Computed values

Ge3 Mn1 Sc5 (space group P6_3/mcm) was studied in r2SCAN meta-GGA, where its ΔE_f equals -0.63 eV per atom.

As measured, Cu3 O4 V1 (I-42m) has an optical gap of 1.17 eV (roughly, at an unstated temperature, by diffuse reflectance, on a powder). Cu3 O4 V1 (space group I-42m) was studied in HSE06 hybrid DFT, where its calculated minimum direct band gap equals 1.98 eV and its density equals 5.35 g/cm3.

Within r²SCAN+U, Ge1 Mg4 Ni2 O8 (space group I4/mmm) is found to have a maximum on-site magnetic moment of 1.66 Bohr magnetons, a net magnetization of 0.00 T and a magnetic energy difference ΔE = E_other − E_FM (lowest-energy other order) of -117 meV per magnetic atom.

La1 Na1 O6 Ti2 (space group R32) was studied in r2SCAN meta-GGA, where its density equals 5.10 g/cm3 and its E_coh equals 6.45 eV per atom.

Cr1 O3 Rb2 (space group Cmcm) was studied in r²SCAN+U, where its density equals 3.77 g/cm3.

Experimentally, Ba2 Co1 O7 Si2 (P-421m) has a volume of 14.85 Å³/atom (293 K, diffraction). Ba2 Co1 O7 Si2 (space group P-42_1m) was studied in DFT (PBEsol), where its cell volume per atom equals 15.0 Å3/atom.

Measurements on Cd(BF4)2 (Pbca) find a volume of 12.00 Å³/atom (293 K, diffraction). Within r²SCAN0, Cd(BF4)2 (space group I4/m) is found to have a cell volume per atom of 13.3 Å3/atom.

Within r²SCAN+U, Al4 Cs1 K1 Mn1 O9 (space group Cmcm) is found to have a ΔE_f of -2.83 eV per atom.

In the lab, Cd1 Cl3 Tl1 (Pnma) shows a volume of 26.44 Å³/atom (diffraction). Cd1 Cl3 Tl1 (space group Pm-3m) was studied in r²SCAN+rVV10, where its cell volume per atom equals 27.2 Å3/atom.

GeAs4Te4 (space group P-3m1) was studied in r²SCAN+rVV10, where its total magnetic moment per atom equals 0.00 μB/atom.

BeSiF6 (space group R-3) was studied in HSE06 hybrid DFT, where its cell volume per atom equals 9.5 Å3/atom.

CeTa3O9 (space group Ima2) was studied in r2SCAN meta-GGA, where its calculated E_gap equals 0.38 eV.

Within r2SCAN meta-GGA, Na3AlTi2O6 (space group C2/m) is found to have a cell volume per atom of 10.3 Å3/atom.

Al4 As5 B1 (space group I-4) was studied in DD-r²SCANH with spin-orbit coupling, where its calculated E_gap equals 1.96 eV.

Within r2SCAN meta-GGA, Hf1 Mg1 Ni2 P2 (space group Pmn2_1) is found to have a ΔE_f of -0.91 eV per atom.

Au1 In1 Ti1 (space group Cmcm) was studied in r2SCAN meta-GGA, where its ΔE_f equals -0.34 eV per atom.

In the lab, Ba1 O6 Sb2 (P-31m) shows a volume of 15.59 Å³/atom (294 K, diffraction). Within r2SCAN meta-GGA, Ba1 O6 Sb2 (space group P-31m) is found to have a cell volume per atom of 15.8 Å3/atom.

Within DFT (PBE), Cs3Fe2Ti2O8 (space group P-4) is found to have a maximum on-site magnetic moment of 3.32 Bohr magnetons, a net magnetization of 0.00 T, a magnitude of the spin polarization at the Fermi level of 0.0 % and a magnetic energy difference ΔE = E_other − E_FM (lowest-energy other order) of -4 meV per magnetic atom.

Eu1 Pt2 Si2 (space group P4/nmm) was studied in r2SCAN meta-GGA, where its density equals 11.16 g/cm3, its E_hull (compound itself excluded from the hull) equals -78 meV/atom, its E_coh equals 5.65 eV per atom and its electronic DOS g(E_F) equals 0.66 per eV per atom.

Cl4 Cs1 Li2 Tl1 (space group P4/mcc) was studied in r²SCAN+rVV10, where its total magnetic moment per atom equals 0.00 μB/atom.

Br1 Cl2 O3 Y3 (space group Cmme) was studied in HSE06 hybrid DFT, where its calculated E_gap equals 6.08 eV.

C1 O3 Sr1 (space group R32) was studied in DFT (PBE), where its calculated E_gap equals 4.57 eV.

Within r²SCAN+U, tephroite (Mn2SiO4) is found to have a maximum altermagnetic spin splitting of 0.19 eV, an average altermagnetic (AM) splitting of opposite-spin bands of 0.018 eV and an energy of the lowest non-altermagnetic order relative to the lowest altermagnetic order of 2.2 meV per magnetic atom.

Within HSE06 hybrid DFT, N2 Na2 Si1 (space group I-42d) is found to have a ΔE_f of -0.56 eV per atom.

When ScN (Fm-3m) is measured, the formation enthalpy is -284.5 kJ/mol (single crystal, 298 K). Within r²SCAN+rVV10, rock-salt ScN is found to have a ΔE_f of -2.26 eV per atom.

Within r2SCAN meta-GGA, EuSi2 (space group P-3m1) is found to have a compression modulus of 62 GPa.

Within DFT (PBE), Ca3Bi (space group Pm-3m) is found to have a cell volume per atom of 33.4 Å3/atom.

Within r2SCAN meta-GGA, B4 Co1 Y1 (space group Cmmm) is found to have a cell volume per atom of 9.5 Å3/atom.

Cl5 Gd3 O2 (space group P2_1/m) was studied in r²SCAN+rVV10, where its calculated E_gap equals 3.14 eV.

Mn1 O4 Ti2 (space group I4_1/a) (u: 6.3, double counting: following, kelvin: 600) was studied in PBEsol+DMFT at 600 K with U = 6.3 eV, where its spectral weight on magnetic ions normalised to the total at the poorer edge of the DMFT energy gap, assigned 0 if there is no gap or a broad band sets it equals 88 %.

Within r2SCAN meta-GGA, RbGeH3 (space group R3m) is found to have a total magnetic moment per atom of 0.00 μB/atom.

Within r2SCAN meta-GGA, Ca1 Mn2 N2 (space group P4_2/nmc) is found to have a maximum on-site magnetic moment of 3.26 Bohr magnetons, a net magnetization of 0.00 T and a magnetic energy difference ΔE = E_other − E_FM (lowest-energy other order) of -643 meV per magnetic atom.